{"compound": "ScAu2In", "space_group": "Fm-3m", "method": "PBEsol", "second-order elastic constant C44 [GPa]": 59.61, "Poisson's ratio (Hill)": 0.389}
{"compound": "Li3In2", "space_group": "R-3m", "method": "PBEsol", "heat of formation [eV atom⁻¹]": -0.33, "measured": "formation enthalpy -130.5 kJ/mol (298 K, solution calorimetry in liquid tin)"}
{"compound": "SnGe", "space_group": "F-43m", "method": "GFN1-xTB (tight binding)", "volume per atom [A^3/atom]": 28.3}
{"compound": "rock-salt lithium fluoride", "system": "at a pressure of 3 GPa", "method": "HSE06", "theoretical band-gap energy [eV]": 11.97, "measured": "LiF (Fm-3m) at ambient pressure: band gap 14.2 eV"}